{"compound": "Hg2BeSeTe2", "space_group": "#44", "system": "pressure: 3 GPa", "method": "HSE06", "theoretical band gap [eV]": 0.7}
{"compound": "kesterite-type Cu2MgSnS4", "experiment": "Cu2MgSnS4 (I-4): band gap = 1.55 eV (film, optical absorption)", "method": "HSE06", "theoretical band gap [eV]": 1.5}
{"compound": "SbPO4", "space_group": "#63", "method": "HSE06", "theoretical band gap [eV]": 5.0}
{"compound": "Sc3In2AlN6", "space_group": "#38", "method": "r²SCAN", "theoretical band gap [eV]": 1.2}